DFT results

SevenNet-l3i5+D3(BJ) (machine-learned potential) predicts that a nanosheet of tungsten disulphide (WS₂) (two layers, parallel, S over W) has a bilayer binding energy of 0.552 J/m^2.
DFT (LDA) gives a nanosheet of GeBi₂SeTe₃ (remark: doubtful) a conduction band minimum below the vacuum level of 4.43 eV.
DFT (LDA) gives monoclinic CoFeSb₂PS [Pm] (1 + 1 superlattice) a density of electronic states g(E) within roughly 0.4 eV on either side of the Fermi level of 0.444 states/eV per atom, a spin polarization ratio near the Fermi energy of -25.16 % and a largest local spin magnetic moment μ_spin of 0.830 μ_B.
DFT (LDA) gives tetragonal AlCo₂Ti [P4/mmm] a net magnetization of 0.00 μ_B/atom. Experiment gives AlCo2Ti (L2_1, Fm-3m) a saturation moment per atom of 0.175 μB.
r2SCAN+rVV10 gives orthorhombic MoWNb [Fmm2] (remark: doubtful: it includes the strain energy of another functional's geometry) a formation enthalpy of -0.03 eV per atom.
DFT (LDA) gives trigonal TiZrSe₂S₂ [P3̄m1] (2 + 2 superlattice) a formation enthalpy of -1.47 eV per atom.
PBE+D4+SOC gives a nanosheet of InSbSe₂Te (two layers, turned 180°, Te over Se) (remark: doubtful) an E_vac − E_VBM of 5.55 eV.
DFT-PBE gives monoclinic ZnCd₂MgTe₄ [Cm] a cell parameter a of 15.19 Å, a b lattice parameter of 4.578 Å, a c-axis lattice parameter of 7.955 Å, a crystal density of 5.027 g/cm^3, a mean NN distance of 2.762 Å and a cell angle beta (conventional cell) of 99.93 °.
DFT-r2SCAN predicts that tetragonal Ag₃Li [I4/mmm] has an average volume per atom of 16.6 Å³/atom.
DFT-PBE gives trigonal NbZrHfN₃ [P3m1] a formation enthalpy of -1.46 eV per atom.
MACE-MPA-0 (machine-learned potential) gives 2H-barium manganese trioxide [P6₃/mmc] (remark: not the ground state) an average volume per atom of 14.4 Å³/atom. As measured, it has a volume of 13.54 Å³/atom (diffraction).
PBE+D3(BJ) gives a sheet of In2Te3 (two layers, turned 180°, Te over Te) a density of electronic states g(E) within roughly 0.2 eV on either side of the Fermi level of 0.429 states/eV per atom and a bilayer binding energy of 0.220 J/m^2.
PBE+D3(BJ) gives a sheet of ZrNBr a formation enthalpy of -1.81 eV per atom.
DFT (LDA) predicts that a nanosheet of CrPI (two layers, turned 180°, P over a hollow) has a density of electronic states g(E) within roughly 0.2 eV on either side of the Fermi level of 0.695 states/eV per atom, a spin polarization ratio near the Fermi energy of 68.49 %, a largest local spin magnetic moment μ_spin of 2.091 μ_B and a bilayer binding energy of 0.523 J/m^2.
PET-MAD-S 1.6 (machine-learned potential) predicts that V2GaP [P63/mmc] has an average volume per atom of 14.6 Å³/atom.
DFT (LDA) gives CoNiGeSi [Pmm2] a density of electronic states g(E) within roughly 0.4 eV on either side of the Fermi level of 0.536 states/eV per atom.